Computed values

| compound | space group | system | theory | remark | result | experimental value |
|---|---|---|---|---|---|---|
| IrLiGe<sub>2</sub>O<sub>6</sub> | R3 | - | DFT-PBEsol | - | elastic tensor component C<sub>44</sub> 78.80 GPa; Poisson's ratio (Voigt–Reuss–Hill average) 0.288; longitudinal wave speed c<sub>L</sub> in a polycrystal 5.961 km s⁻¹; transverse elastic wave velocity in the polycrystal 3.255 km s⁻¹; θ<sub>D</sub>^el 506.8 K | - |
| NbCrO<sub>3</sub> | R-3 | - | rMS-RPBEl | - | magnetic moment per atom 0.42 μ_B/atom | - |
| gamma-GeSe | - | - | M06-SX | - | calculated minimum direct energy gap 0.490 eV | GeSe (Pnma): smallest direct gap = 1.15 eV (single crystal, room-temperature absorption) |
| Ni<sub>2</sub>PdCoMn<sub>4</sub> | Cmmm | at 10 GPa | DFT-PBEsol | - | calculated bandgap 0.00 eV | - |
| CuInTe2 | I-42d | - | DFT-PBEsol | doubtful: the gap is so narrow that the bands may be crossed or inverted | calculated bandgap 0.04 eV | band gap = 1.06 eV |
| Mo<sub>2</sub>WTe<sub>6</sub> | C2/m | -1.2% biaxial strain in the (001) plane | HISS | doubtful: the average over energy may be far from the value at the Fermi level itself, and can even change the other way | DOS within ~0.2 eV of E<sub>F</sub> 0.385 states/eV per atom | - |
| ordered HgS0.25Se0.25Te0.5 | Fmm2, no. 42 | - | DFT-r2SCAN | - | volume 31.6 Å3/atom | - |
| C<sub>7</sub>H<sub>6</sub>N<sub>4</sub>O | P-1 | - | r2SCAN+D3(BJ) | doubtful | hole eff. mass (directional harmonic avg.) 4.765 m_0 | - |
| TaMg<sub>3</sub>O<sub>4</sub> | Cmmm | - | DFT-PBEsol | - | enthalpy of formation -2.26 eV/atom | - |
| GaTi<sub>2</sub>Mg | I-4m2 | - | MACE-MPA-0 (machine-learned potential) | - | enthalpy of formation -0.11 eV/atom | - |
| V<sub>3</sub>BaO<sub>8</sub> | C2/m | -1% biaxial strain in the (001) plane | DFT-r2SCAN | - | magnetic moment per atom 0.08 μ_B/atom | - |
| MnAg5 | Cmmm | - | DFT-HSE06 | - | magnetic moment per atom 0.77 μ_B/atom | - |
| PbGaLaCa | Amm2 | - | DFT-PBEsol | - | enthalpy of formation -0.56 eV/atom | - |
| Pt4Co4Si3Ge | Pm | - | DFT-PBEsol | - | enthalpy of formation -0.45 eV/atom | - |
| MoCrSi<sub>3</sub>C<sub>5</sub> | R3m | - | SevenNet-l3i5 (machine-learned potential) | without LO-TO splitting | highest optical phonon frequency at Γ 935 1/cm | - |
| Zr<sub>3</sub>GeO<sub>8</sub> | I-42m | -1.6% uniaxial strain along [001] | PET-OMAD-S (machine-learned potential) | - | volume 10.7 Å3/atom | unstrained Zr3GeO8 (I-42m): volume = 10.91 Å³/atom (diffraction) |
| GdKTe<sub>2</sub> | R-3m | +0.5% uniaxial strain along [1-100] | DFT-r2SCAN | - | largest local magnetic moment (spin contribution) 6.783 Bohr magnetons | - |
| Hf<sub>2</sub>CSe MAX phase | - | - | rSCAN | - | volume 15.8 Å3/atom | - |
| Ag4SbBi | F-43m | - | WC | - | DOS within ~0.2 eV of E<sub>F</sub> 0.336 states/eV per atom | - |
| AlInPt<sub>6</sub> | P4/mmm | - | DFT-PBEsol | - | elastic tensor component C<sub>33</sub> 320.8 GPa; elastic tensor component C<sub>44</sub> 103.2 GPa; Poisson's ratio (Voigt–Reuss–Hill average) 0.345; longitudinal wave speed c<sub>L</sub> in a polycrystal 4.419 km s⁻¹; transverse elastic wave velocity in the polycrystal 2.150 km s⁻¹; θ<sub>D</sub>^el 290.1 K | - |
| Nb<sub>12</sub>TiTa<sub>2</sub> | I4/m | -0.75% uniaxial strain along [001] | DFT-r2SCAN | - | DOS within ~0.4 eV of E<sub>F</sub> 1.380 states/eV per atom; strain energy per atom 0.438 meV per atom; uniaxial stress (tension positive) -1.107 GPa | - |
| Mo<sub>2</sub>TaS<sub>3</sub>Se<sub>3</sub> | Cm | - | rev-vdW-DF2 | - | DOS within ~0.2 eV of E<sub>F</sub> 0.373 states/eV per atom | - |
| Zn<sub>3</sub>NiGd<sub>2</sub> | Pmm2 | - | PBEsol+DMFT | - | maximum long-time d-shell magnetic moment in the paramagnetic phase 0.033 Bohr magnetons; largest instantaneous d-shell magnetic moment 0.990 Bohr magnetons; effective mass enhancement 1.048 | - |
| C<sub>36</sub>H<sub>30</sub>N<sub>4</sub> | P-1 | at 2 GPa | PBEsol+D3(BJ) | - | volume 8.1 Å3/atom | C36H30N4 (P-1) at ambient pressure: volume = 10.29 Å³/atom (296 K, diffraction) |
| Sn<sub>2</sub>GeSi<sub>5</sub> | Imm2 | - | DFT-PBEsol | - | bulk modulus B 71 GPa | - |
| Sn<sub>2</sub>Au<sub>2</sub>Y | P4/nmm | - | DFT-PBEsol | - | mass density 10.41 g/cm^3; average nearest-neighbor distance ⟨d<sub>NN</sub>⟩ 2.790 angstrom; cell length a 4.428 angstrom; unit-cell parameter c 11.72 angstrom; mean distance between the Au site and its first-shell neighbors 2.736 angstrom | - |
| C7H6ClNO4S | P-1 | -1% uniaxial strain along [001] | HSE06+D3(BJ) | doubtful: the cell may not be fully relaxed | calculated bandgap 3.64 eV | - |
| Ga<sub>3</sub>AlTeSeS<sub>2</sub> | P1 | P1 order with 50% unlike pairs | HSE12s | doubtful: it includes the strain energy of another functional's geometry | energy difference ΔE with respect to the Cm ordered configuration 11.92 meV per atom | - |
| PdNiSrGeSi | Pma2 | - | DFT-r2SCAN | - | enthalpy of formation -0.62 eV/atom | - |
| Ir<sub>3</sub>FeMn<sub>4</sub> | I4/mmm | - | rev-vdW-DF2 | - | calculated bandgap 0.00 eV | - |
| AuNi<sub>2</sub>Pd<sub>9</sub> | P4/mmm | - | DFT-r2SCAN | doubtful | volume 14.6 Å3/atom | - |
| Pb3CdSe4 | P4/mmm | +2% biaxial strain in the (100) plane | DFT (LDA) | - | strain energy per atom 6.465 meV per atom; half-trace of the in-plane stress tensor (compression negative) 1.974 GPa | - |